Calculated properties

According to DFT (PBE), cassiterite (tin dioxide) (+1.2% biaxial strain parallel to (110)) (remark: doubtful: it includes the strain energy of another functional's geometry) has a total energy per atom referenced to zero strain of -3.616 meV per atom.
According to r²SCAN+rVV10, Sc4BN5 (C2/m) has a harmonic mean of the directional hole effective masses of 0.373 m0.
At the HSE06@PBE level, ilmenite-type zinc metasilicate shows a calculated band-gap energy of 5.92 eV.
According to SevenNet-l3i5 (machine-learned potential), Hg6SSe5 (No. 146) (in the Cd6SSe5 lattice) has a bulk elastic modulus of 49 GPa.
At the DFT (PBE) level, niobium phosphide (NbP) (No. 187) (-1.5% biaxial strain parallel to (0001)) shows a calculated band-gap energy of 0.00 eV. As measured, unstrained NbP (non-centrosymmetric tetragonal, I41md) has a band gap of 0 eV (metallic, no gap).
At the DFT (PBE) level, rock-salt BaS (Fm-3m) shows a cell volume per atom of 33.4 Å^3/atom. Experimentally, it has a volume of 32.58 Å³/atom (diffraction).
According to MACE-MPA-0 (machine-learned potential), ordered CuIn0.5Ga0.5O2 (No. 164) (+2.4% biaxial strain parallel to (0001)) has a total energy per atom referenced to zero strain of 9.681 meV per atom and an avg. in-plane stress (+ = tension) of 4.773 GPa.
According to rSCAN, ordered W0.5Mo0.5SeTe (No. 44) (under uniaxial strain of +3% in the [001] direction) has a calculated band-gap energy of 0.65 eV.